Simulation summary

PBE predicts that Li7CuO3(O2)4 (Cm) has a maximum local moment m_max of 0.37 Bohr magnetons, a spontaneous magnetization of 0.02 T, an absolute value of the spin polarization at EF of 26 % and an energy of the lowest non-ferromagnetic order relative to the ferromagnetic state of 1 meV per magnetic atom.

r²SCAN+U gives Mn₂FeSiO₅ (P-1) a maximum local moment m_max of 4.18 Bohr magnetons, a spontaneous magnetization of 0.00 T and an energy of the lowest non-ferromagnetic order relative to the ferromagnetic state of -54 meV per magnetic atom.

r²SCAN predicts that Cs₃Cr₂Cl₉ (R3m) has a maximum local moment m_max of 2.64 Bohr magnetons, a spontaneous magnetization of 0.00 T and an energy of the lowest non-ferromagnetic order relative to the ferromagnetic state of -2 meV per magnetic atom.

r²SCAN+U predicts that RbCuFeF7 (Amm2) has a maximum local moment m_max of 4.00 Bohr magnetons, a spontaneous magnetization of 0.00 T and an energy of the lowest non-ferromagnetic order relative to the ferromagnetic state of -170 meV per magnetic atom.

PBE+U gives CsMnCl₄ (R-3) a maximum local moment m_max of 3.85 Bohr magnetons, a spontaneous magnetization of 0.23 T and an energy of the lowest non-ferromagnetic order relative to the ferromagnetic state of 34 meV per magnetic atom.

r²SCAN gives Gd₃Pd₄Au₂In₃ (I4/mmm) a maximum local moment m_max of 7.07 Bohr magnetons, a spontaneous magnetization of 0.00 T and an absolute value of the spin polarization at EF of 0.0 %.

Measurements on KMnF4 (phase not stated) find an ordered moment of 2.83 μB (for Mn, 1.5 K, neutron powder diffraction). r²SCAN predicts that KMnF₄ (Fdd2) has a maximum local moment m_max of 3.19 Bohr magnetons, a spontaneous magnetization of 0.55 T and an energy of the lowest non-ferromagnetic order relative to the ferromagnetic state of 7 meV per magnetic atom.

r²SCAN+U predicts that PbVF6 (Fm-3m) (remark: the magnetic order is undecided) has a maximum local moment m_max of 0.79 Bohr magnetons, a spontaneous magnetization of 0.07 T and an energy of the lowest non-ferromagnetic order relative to the ferromagnetic state of 0.0 meV per magnetic atom.

r²SCAN+U+rVV10 predicts that Ni₂PdO₃ (P-3m1) has a maximum local moment m_max of 1.62 Bohr magnetons and a spontaneous magnetization of 0.00 T.

r²SCAN predicts that Ni₂Ru(CN)₆ (P-31m) has a maximum local moment m_max of 1.61 Bohr magnetons, a spontaneous magnetization of 0.00 T and an energy of the lowest non-ferromagnetic order relative to the ferromagnetic state of -6 meV per magnetic atom.

r²SCAN+U gives NaV₄O₁₀ (P2₁/c) (remark: the magnetic order is undecided) a maximum local moment m_max of 0.72 Bohr magnetons and a spontaneous magnetization of 0.07 T.

In experiments on MnN (theta-MnN, tetragonally distorted NaCl type, I4/mmm), the ordered moment is 3.3 μB (for Mn, 300 K, neutron powder diffraction). r²SCAN gives MnN (Cccm) a maximum local moment m_max of 3.05 Bohr magnetons, a spontaneous magnetization of 0.00 T and an energy of the lowest non-ferromagnetic order relative to the ferromagnetic state of -162 meV per magnetic atom.

r²SCAN+rVV10 predicts that Na₄TiFe₂As₄ (I-42m) has a maximum local moment m_max of 3.08 Bohr magnetons, a spontaneous magnetization of 0.00 T and an energy of the lowest non-ferromagnetic order relative to the ferromagnetic state of -132 meV per magnetic atom.

r²SCAN+rVV10 predicts that MgCd₂MnTe₄ (Pnma) has a maximum local moment m_max of 4.38 Bohr magnetons, a spontaneous magnetization of 0.00 T and an energy of the lowest non-ferromagnetic order relative to the ferromagnetic state of -4 meV per magnetic atom.

r²SCAN predicts that Gd₄Au₅Sn₃ (P-43m) has a maximum local moment m_max of 7.10 Bohr magnetons, a spontaneous magnetization of 1.11 T, an absolute value of the spin polarization at EF of 86 % and an energy of the lowest non-ferromagnetic order relative to the ferromagnetic state of 7 meV per magnetic atom.

r²SCAN+U gives CdMn₃O₄ (P-43m) a maximum local moment m_max of 4.04 Bohr magnetons, a spontaneous magnetization of 0.00 T and an energy of the lowest non-ferromagnetic order relative to the ferromagnetic state of -100 meV per magnetic atom.

r²SCAN gives Rb₂NaAgF₆ (Fm-3m) a maximum local moment m_max of 0.96 Bohr magnetons, a spontaneous magnetization of 0.00 T and an energy of the lowest non-ferromagnetic order relative to the ferromagnetic state of -6 meV per magnetic atom.

r²SCAN predicts that Na₂Mn(SO₄)F₂ (P-1) has a maximum local moment m_max of 4.17 Bohr magnetons, a spontaneous magnetization of 0.00 T and an energy of the lowest non-ferromagnetic order relative to the ferromagnetic state of -9.8 meV per magnetic atom.

r²SCAN predicts that KCu₃PdO₆ (R-3m) (remark: the magnetic order is undecided) has a maximum local moment m_max of 0.42 Bohr magnetons, a spontaneous magnetization of 0.12 T, an absolute value of the spin polarization at EF of 100 % and an energy of the lowest non-ferromagnetic order relative to the ferromagnetic state of 0.0 meV per magnetic atom.

r²SCAN+U gives VSiF6 (R-3) (remark: the magnetic order is undecided) a maximum local moment m_max of 2.31 Bohr magnetons, a spontaneous magnetization of 0.38 T and an energy of the lowest non-ferromagnetic order relative to the ferromagnetic state of 0.1 meV per magnetic atom.

r²SCAN+rVV10 predicts that EuB₂OF₆ (P1) (remark: the magnetic order is undecided) has a maximum local moment m_max of 6.81 Bohr magnetons, a spontaneous magnetization of 0.75 T and an energy of the lowest non-ferromagnetic order relative to the ferromagnetic state of 0.0 meV per magnetic atom.

r²SCAN gives Fe₃NiAs₄ (Pmc2₁) a maximum local moment m_max of 2.12 Bohr magnetons, a spontaneous magnetization of 0.00 T, an absolute value of the spin polarization at EF of 0.0 % and an energy of the lowest non-ferromagnetic order relative to the ferromagnetic state of -114 meV per magnetic atom.

r²SCAN predicts that MnCoPdAl (F-43m) has a maximum local moment m_max of 3.63 Bohr magnetons, a spontaneous magnetization of 1.12 T, an absolute value of the spin polarization at EF of 59 % and an energy of the lowest non-ferromagnetic order relative to the ferromagnetic state of 161.4 meV per magnetic atom.

PBE predicts that CrTaO₄ (Cmmm) has a maximum local moment m_max of 2.37 Bohr magnetons, a spontaneous magnetization of 0.00 T and an energy of the lowest non-ferromagnetic order relative to the ferromagnetic state of -13 meV per magnetic atom.

r²SCAN predicts that TbCr₂Si₂ (I4/mmm) (remark: 4f moments left out) has a maximum local moment m_max of 2.89 Bohr magnetons, a spontaneous magnetization of 0.00 T, an absolute value of the spin polarization at EF of 0.0 % and an energy of the lowest non-ferromagnetic order relative to the ferromagnetic state of -337 meV per magnetic atom.

r²SCAN+U predicts that Li₂FeO₃ (Fddd) has a maximum local moment m_max of 3.24 Bohr magnetons, a spontaneous magnetization of 0.00 T and an energy of the lowest non-ferromagnetic order relative to the ferromagnetic state of -52 meV per magnetic atom.

r²SCAN predicts that Os₈In₂P (P4/mmm) has a maximum local moment m_max of 1.03 Bohr magnetons, a spontaneous magnetization of 0.00 T, an absolute value of the spin polarization at EF of 0.0 % and an energy of the lowest non-ferromagnetic order relative to the ferromagnetic state of -10 meV per magnetic atom.

r²SCAN gives La4Mn3O12 (Im-3m) a maximum local moment m_max of 2.30 Bohr magnetons, a spontaneous magnetization of 0.00 T and an energy of the lowest non-ferromagnetic order relative to the ferromagnetic state of -31 meV per magnetic atom.

r²SCAN+U gives Ag₃Ni₂F₇ (C2/m) a maximum local moment m_max of 1.71 Bohr magnetons, a spontaneous magnetization of 0.00 T and an energy of the lowest non-ferromagnetic order relative to the ferromagnetic state of -18.9 meV per magnetic atom.

r²SCAN+rVV10 gives PdVO3(SO4) (P21) a maximum local moment m_max of 0.55 Bohr magnetons, a spontaneous magnetization of 0.00 T and an energy of the lowest non-ferromagnetic order relative to the ferromagnetic state of -8 meV per magnetic atom.

r²SCAN+rVV10 predicts that Li₂VF₆ (P-31m) (remark: the magnetic order is undecided) has a maximum local moment m_max of 0.79 Bohr magnetons, a spontaneous magnetization of 0.13 T and an energy of the lowest non-ferromagnetic order relative to the ferromagnetic state of 0.0 meV per magnetic atom.

r²SCAN predicts that tulameenite (FePt₂Cu) has a maximum local moment m_max of 3.50 Bohr magnetons, a spontaneous magnetization of 0.00 T, an absolute value of the spin polarization at EF of 0.0 % and an energy of the lowest non-ferromagnetic order relative to the ferromagnetic state of -140 meV per magnetic atom.